Computed values

r²SCAN run on iridium triphosphide (IrP₃) (Im3̄), with the lattice vectors of IrAs₃ finished: VRH shear modulus G = 93.55 GPa, isotropic Young's modulus in the Voigt–Reuss–Hill (VRH) scheme = 196.4 GPa, C11 = 199.3 GPa, C12 = 9.35 GPa, C44 = 92.61 GPa
EAM (force field) run on CoCuFe₂ (I4/mmm) finished: VRH shear modulus G = 40.51 GPa, isotropic Young's modulus in the Voigt–Reuss–Hill (VRH) scheme = 110.2 GPa, highest Γ-point phonon frequency of the simulation cell = 284.9 cm-1, energy relative to the ordered Pmmm structure = 0.548 meV atom⁻¹, Hill-averaged Poisson ratio = 0.359, isotropic aggregate VP = 4.716 km s⁻¹
MACE-MPA-0 (machine-learned potential) run on Li2MnF4 (Cmmm) finished: VRH shear modulus G = 26.62 GPa, isotropic Young's modulus in the Voigt–Reuss–Hill (VRH) scheme = 70.50 GPa
PBEsol run on Cu (Fm-3m) (remark: doubtful) finished: VRH shear modulus G = 62.14 GPa, isotropic Young's modulus in the Voigt–Reuss–Hill (VRH) scheme = 166.8 GPa, C11 = 217.9 GPa, C12 = 154.6 GPa, C44 = 97.36 GPa, Hill-averaged Poisson ratio = 0.342 [experiment: shear modulus 44 GPa (approximate), Young's modulus 120 GPa (hard drawn), C11 168 GPa (fcc, single crystal, 298 K), C12 121 GPa (single crystal, 300 K), C44 75.3 GPa, Poisson's ratio 0.35 (annealed)]
MACE-MPA-0 (machine-learned potential) run on Ag₂K₃O₂Rb₃ (P4mm) finished: VRH shear modulus G = 10.33 GPa, isotropic Young's modulus in the Voigt–Reuss–Hill (VRH) scheme = 24.65 GPa, energy relative to the ordered P4̄m2 structure = -1.784 meV atom⁻¹
SevenNet-0 (machine-learned potential) run on AlCoIrNb (P4mm) finished: VRH shear modulus G = 43.65 GPa, isotropic Young's modulus in the Voigt–Reuss–Hill (VRH) scheme = 124.6 GPa, C11 = 315.1 GPa, C12 = 268.2 GPa, C13 = 271.9 GPa, C33 = 331.0 GPa
WC run on barium selenide (BaSe) (Fm3̄m), with the lattice vectors of BaS finished: VRH shear modulus G = 26.72 GPa, isotropic Young's modulus in the Voigt–Reuss–Hill (VRH) scheme = 70.11 GPa, C11 = 150.3 GPa, C12 = 17.97 GPa, C44 = 13.01 GPa
MACE-MPA-0 (machine-learned potential) run on C₂Ge₂Si₃Ta (Cm) finished: VRH shear modulus G = 45.49 GPa, isotropic Young's modulus in the Voigt–Reuss–Hill (VRH) scheme = 119.9 GPa, Hill-averaged Poisson ratio = 0.318, isotropic aggregate VP = 5.187 km s⁻¹, transverse elastic wave velocity in the polycrystal = 2.682 km s⁻¹, ΘD (elastic) = 368.6 K